Computed values

crystal	space group	system	measured	functional	result
CaHOF	Pmn21, orthorhombic	-	-	HSE06 hybrid DFT	calculated minimum direct energy gap 6.913 eV
ZnSnO3	R3m	sheet, 1 layer	bulk ZnSnO3 (R-3): band gap = 3.7 eV (powder, optical absorption)	HSE06+D3(BJ)	calculated minimum direct energy gap 0.305 eV
GaAl2Sb3	Cc	(010) surface, 19.5 Å film	-	GGA-PBEsol	calculated minimum direct energy gap 0.812 eV
Ga4Se3S	C2/m, monoclinic	-	-	HISS+SOC	calculated minimum direct energy gap 2.378 eV; reciprocal of the direction-averaged inverse hole effective mass 0.369 m_0
Ga3AlPAs3	P3m1	(11-20) surface, 7.9 Å film	-	HSE06 hybrid DFT	calculated minimum direct energy gap 2.431 eV
MgHgBeS3	P3m1	(11-20) surface, 7.7 Å film	-	r2SCAN meta-GGA	calculated minimum direct energy gap 2.316 eV
Sb4SeTe5	P2/m	-	-	r²SCAN+D3(BJ)	calculated minimum direct energy gap 0.195 eV
MgPb3S2Se2	R3m	(11-20) surface, 4.1 Å film	-	HSE06 hybrid DFT	calculated minimum direct energy gap 3.005 eV